* wurtzite BP: PBEsol G<sub>H</sub> 163.7 GPa, Young's modulus (Voigt–Reuss–Hill average) 371.6 GPa, elastic stiffness c11 412.5 GPa, elastic stiffness c12 63.37 GPa, elastic stiffness c13 28.32 GPa, elastic stiffness c33 464.3 GPa; vs experiment: BP (F-43m): shear modulus = 136 GPa, Young's modulus = 362 GPa (polycrystal, nanoindentation)
* monoclinic Na<sub>5</sub>BiF<sub>8</sub> (C2/m, #12): SOGGA11 (remark: doubtful: it includes the strain energy of another functional's geometry) formation energy per atom -2.5 eV atom⁻¹